Calculated properties

Formula  Space group  System  Method  Remark  Atomic volume [Å3/atom]  experimental value
C16H12Se2  P21/c  -  r2SCAN+D3(BJ)  -  11.0  -
Cr3Ir  Pm-3n  -  r2SCAN+rVV10  -  12.1  volume 12.71 Å³/atom (diffraction)
Ni2AuSn4  R-3m, no. 166  under 4 GPa pressure  DFT (PBEsol)  -  18.7  -
MnPt4Zn  P4/mmm, no. 123  -  hybrid DFT (HSE06)  not the ground state  14.9  -